## ordered InSe0.75S0.25 [P-3m1], P-3m1-ordered, unlike-pair fraction 17%
PET-OMAD-S+D3(BJ) (machine-learned potential) results
polycrystalline shear modulus in the Voigt-Reuss-Hill approximation: 17.46 GPa
modulus of elasticity (Hill average): 45.11 GPa
highest zone-center phonon frequency of the computed cell: 271.2 cm^-1
total energy with respect to the P3m1-ordered phase: 0.219 meV/atom
Poisson's ratio (Hill): 0.292

## Ge2SbGaTe5 [P3m1], (0001) in-plane biaxial strain of -3%
LDA results
cell volume per atom: 25.6 A^3/atom

## VHf2CN2 [Imm2]
r2SCAN results
remark: not the ground state; doubtful
cell volume per atom: 11.0 A^3/atom

## BN [Fmm2], (010) in-plane biaxial strain of +0.75%
rev-vdW-DF2 results
remark: without LO-TO splitting
maximum zone-center phonon frequency (no LO-TO splitting): 1301 cm^-1
lab value: unstrained BN (hexagonal, P63/mmc): highest zone-centre phonon 1370 cm⁻¹ (Lorentz oscillator parameters from literature infrared data)

## Al3Ga2InN6 [P31m]
r2SCAN results
length of lattice vector a: 5.545 Å
c-axis length: 5.188 Å
volumetric mass density: 5.039 g/cm3
average nearest-neighbour interatomic distance: 1.921 Å

## Al5B2As7 [R3m]
r2SCAN results
hole effective mass (harmonic mean over directions): 0.217 m_e

## ordered AlAs0.5Sb0.5 [R3m]
MACE-MPA-0+D3(BJ) (machine-learned potential) results
lowest Γ-point phonon frequency excluding acoustic modes (imaginary reported as negative): 59.28 cm^-1

## TiNbAl2 [P4/mmm]
PET-OMat-S (machine-learned potential) results
cell volume per atom: 16.6 A^3/atom

## ordered SnHf0.5Ti0.5O3 [Fm-3m]
LDA results
hole effective mass (harmonic mean over directions): 0.352 m_e

## In4Cu3Ni5 [P3m1]
r2SCAN results
density of states N(E) averaged over approximately E_F ± 0.4 eV: 0.515 states/eV per atom

## CdIrLi2 [F-43m]
optB86b-vdW results
calculated energy band gap: 0.00 eV

## zinc-blende HgS
PBEsol results
polycrystalline longitudinal elastic wave velocity v_l: 3.271 km s⁻¹
shear sound speed (polycrystalline): 1.435 km s⁻¹
Debye temperature (elastic): 163.8 K
lab value: HgS (cinnabar, P3121): longitudinal speed of sound 2.4 km/s, transverse speed of sound 1.27 km/s; HgS (phase not stated): Debye temperature 152 K (calorimetric, extrapolated to 0 K)

## half-Heusler TiNiGe [F-43m]
PW91 results
remark: without LO-TO splitting
maximum zone-center phonon frequency (no LO-TO splitting): 273 cm^-1

## ZnSnS2 [P-4m2]
r2SCAN results
enthalpy of formation: -0.47 eV atom⁻¹

## bixbyite La2O3, +2.4% biaxial (111) strain at constant perpendicular cell length
r²SCAN+D3(BJ) results
calculated energy band gap: 3.86 eV
lab value: La2O3 (C-form, Ia-3): optical gap 5.6 eV (film, onset of strong absorption, UV absorption edge)

## PbGePAs [R3m], at 4 GPa
PBE+D3(BJ) results
volume change: -10.53 %

## Na3BiO4 [I-42m]
r2SCAN results
cell volume per atom: 16.8 A^3/atom
lab value: Na3BiO4 (P2/c): volume 13.08 Å³/atom (diffraction)

## HfTiTe4 [P-3m1], -1% uniaxial strain along [11-20]
PBE+D3(BJ) results
cell volume per atom: 26.7 A^3/atom

## Ag4AsBr [R-3m]
PBEsol results
enthalpy of formation: 0.09 eV atom⁻¹

## beta-Si3N4 [P63/m], +1.6% biaxial strain in the (0001) plane, other dimensions held
HSE06 results
calculated energy band gap: 5.83 eV
lab value: unstrained Si3N4 (amorphous): band gap 5.0 eV (approximate value)

## bazirite (ZrBaSi3O9)
MACE-MPA-0 (machine-learned potential) results
cell volume per atom: 14.9 A^3/atom

## Bi2InAg [P-6m2]
AM05 results
remark: doubtful
density of states N(E) averaged over approximately E_F ± 0.2 eV: 0.561 states/eV per atom

## ordered Ga1.5Al0.5BN3 [Cm]
LDA results
remark: doubtful
hole effective mass (harmonic mean over directions): 0.720 m_e

## Rb2SeCl3I3 [R3m], at 6 GPa
PBEsol results
volume change: -21.58 %